| compound | space group | expt. | theory | volume [Å³/atom] |
|---|---|---|---|---|
| anatase-type stannic oxide | I4₁/amd | SnO2 (P42/mnm): volume 11.92 Å³/atom (diffraction) | DFT-PBE | 14.2 |